Computed values

DFT-LDA predicts that W2Te3Se (space group R3m) (compare: mixture) has a volume in LDA of 23.26 Å³ per atom and a formation energy in LDA of -0.208 eV per atom.

DFT-LDA gives PaNi2B2C (space group I4/mmm) (compare: mixture) a volume in LDA of 10.41 Å³ per atom and a formation energy in LDA of -0.544 eV per atom.

DFT-LDA predicts that Al1 F6 Li1 Rb2 (space group Fm-3m, cubic) (compare: structure) has a volume in LDA of 12.22 Å³ per atom and a formation energy in LDA of -3.435 eV per atom.

DFT-LDA gives Ba3 O9 U1 Y2 (space group P6$_{3}$/mmc, hexagonal) (compare: mixture) a volume in LDA of 16.31 Å³ per atom and a formation energy in LDA of -3.465 eV per atom.

DFT-LDA gives Co1 I1 Mg1 O6 (space group P312, trigonal) (compare: mixture) a volume in LDA of 10.19 Å³ per atom and a formation energy in LDA of -1.412 eV per atom.

In experiments on CsBrO4 (I41/amd), the volume is 20.42 Å³/atom (diffraction). DFT-LDA predicts that CsBrO4 (space group I41/amd) (compare: mixture) has a volume in LDA of 18.18 Å³ per atom and a formation energy in LDA of -0.635 eV per atom.

DFT-LDA predicts that Ge5 La2 Rh3 (space group Ibam, orthorhombic) (compare: mixture) has a volume in LDA of 17.97 Å³ per atom and a formation energy in LDA of -0.888 eV per atom.

As measured, AgInTe2 (I-42d) has a volume of 33.02 Å³/atom (diffraction) and a formation enthalpy of -115 kJ/mol (at 298 K, by electromotive force measurements). DFT-LDA predicts that AgInTe2 (space group I-42d) (compare: elements) has a volume in LDA of 31.88 Å³ per atom and a formation energy in LDA of -0.205 eV per atom.

DFT-LDA predicts that Cs1 Cu1 F3 (space group Pbcn, orthorhombic) (compare: structure) has a volume in LDA of 16.59 Å³ per atom, a formation energy in LDA of -2.197 eV per atom and a largest moment on an atom in LDA of 0.67 μB.

DFT-LDA gives Cu3 Na1 S2 (space group P-42m, tetragonal) (compare: mixture) a volume in LDA of 19.34 Å³ per atom and a formation energy in LDA of -0.364 eV per atom.

DFT-LDA gives Na3ThCl7 (space group P63mc) (compare: mixture) a volume in LDA of 23.53 Å³ per atom and a formation energy in LDA of -2.142 eV per atom.

DFT-LDA predicts that PmMg14SnBi9 (space group P-1) (compare: mixture) (remark: 4f levels left out) has a volume in LDA of 29.61 Å³ per atom and a formation energy in LDA of -0.257 eV per atom.

DFT-LDA gives H3 La2 Se1 (space group P-3m1, trigonal) (compare: mixture) a volume in LDA of 15.68 Å³ per atom and a formation energy in LDA of -1.158 eV per atom.

As measured, PtSb (P63/mmc) has a volume of 20.20 Å³/atom (diffraction) and a formation enthalpy of -105 kJ/mol (298.15 K, direct synthesis calorimetry). DFT-LDA predicts that NiAs-type PtSb (space group P63/mmc) (compare: mixture) has a volume in LDA of 20.20 Å³ per atom and a formation energy in LDA of -0.414 eV per atom.

Experiment gives Al1 Ca1 F5 (C2/c) a volume of 13.09 Å³/atom (diffraction). DFT-LDA gives Al1 Ca1 F5 (space group Pnma, orthorhombic) (compare: mixture) a volume in LDA of 12.48 Å³ per atom and a formation energy in LDA of -3.981 eV per atom.

DFT-LDA predicts that GdGaAl (space group P-6m2) (compare: mixture) has a volume in LDA of 19.60 Å³ per atom, a formation energy in LDA of -0.617 eV per atom and a largest moment on an atom in LDA of 6.99 μB.

Experimentally, YPt3 (Pm-3m) has a volume of 16.84 Å³/atom (diffraction) and a formation enthalpy of -348 kJ/mol (give or take 0.021, by direct synthesis calorimetry). DFT-LDA predicts that L12 YPt$_{3}$ (space group Pm-3m, cubic) (compare: elements) has a volume in LDA of 16.39 Å³ per atom and a formation energy in LDA of -1.024 eV per atom.

DFT-LDA predicts that Be6B2O9 (space group P21) (compare: mixture) has a volume in LDA of 6.72 Å³ per atom and a formation energy in LDA of -2.961 eV per atom.

Measurements on YPtSb (F-43m) find a volume of 23.05 Å³/atom (diffraction). DFT-LDA predicts that half-Heusler YPtSb (compare: elements) has a volume in LDA of 22.67 Å³ per atom and a formation energy in LDA of -1.263 eV per atom.

DFT-LDA predicts that Al1 N2 Sc1 (space group R-3m, rhombohedral) (compare: mixture) has a volume in LDA of 9.49 Å³ per atom and a formation energy in LDA of -1.865 eV per atom.

As measured, NbC (Fm-3m) has a volume of 11.16 Å³/atom (diffraction) and a formation enthalpy of -33 kcal/mol, or -0.716 eV/atom (NaCl type, 298 K). DFT-LDA gives rock-salt NbC (space group Fm-3m) (compare: mixture) a volume in LDA of 10.84 Å³ per atom and a formation energy in LDA of -0.628 eV per atom.

As measured, Li2O (Fm-3m) has a volume of 8.19 Å³/atom (diffraction) and a formation enthalpy of -596 kJ/mol (298 K). DFT-LDA predicts that alpha-Li$_{2}$O (compare: elements) has a volume in LDA of 7.56 Å³ per atom and a formation energy in LDA of -2.096 eV per atom.

DFT-LDA gives H5 Mg1 Ta3 (space group Cm, monoclinic) (compare: mixture) a volume in LDA of 9.11 Å³ per atom and a formation energy in LDA of -0.316 eV per atom.

In experiments on Zr5Si3 (P63/mcm), the volume is 18.71 Å³/atom (diffraction) and the formation enthalpy is -138 kcal/mol (298 K). DFT-LDA gives D88 Zr$_{5}$Si$_{3}$ (compare: mixture) a volume in LDA of 18.39 Å³ per atom and a formation energy in LDA of -0.875 eV per atom.

DFT-LDA gives Be2 Ti1 (space group Fd-3m, cubic) (compare: elements) a volume in LDA of 10.44 Å³ per atom, a formation energy in LDA of -0.161 eV per atom and a largest moment on an atom in LDA of 0.58 μB.

DFT-LDA predicts that K4 Nb1 O12 Sb3 (space group R-3m, rhombohedral) (compare: mixture) has a volume in LDA of 14.16 Å³ per atom and a formation energy in LDA of -2.124 eV per atom.

DFT-LDA gives Cu1 Hf1 Pt1 (space group Cmcm, orthorhombic) (compare: elements) a volume in LDA of 15.72 Å³ per atom and a formation energy in LDA of -0.765 eV per atom.

As measured, GeO2 (P3121) has a volume of 13.53 Å³/atom (diffraction) and a formation enthalpy of -131.7 kcal/mol (quartz type). DFT-LDA gives quartz-type GeO$_{2}$ (compare: structure) a volume in LDA of 12.92 Å³ per atom and a formation energy in LDA of -1.880 eV per atom.

DFT-LDA gives Ca1 N2 Nb2 (space group R-3m, rhombohedral) (compare: mixture) a volume in LDA of 13.08 Å³ per atom and a formation energy in LDA of -1.257 eV per atom.

DFT-LDA gives Pt3 Sb2 Ti3 Zn1 (space group P3m1, trigonal) (compare: mixture) a volume in LDA of 18.42 Å³ per atom and a formation energy in LDA of -0.710 eV per atom.

DFT-LDA predicts that CeMgF6 (space group Fm-3m) (compare: mixture) has a volume in LDA of 17.10 Å³ per atom and a formation energy in LDA of -3.790 eV per atom.

DFT-LDA gives Pr3MgBi5 (space group P63/mcm) (compare: mixture) (remark: 4f levels left out) a volume in LDA of 28.18 Å³ per atom and a formation energy in LDA of -0.724 eV per atom.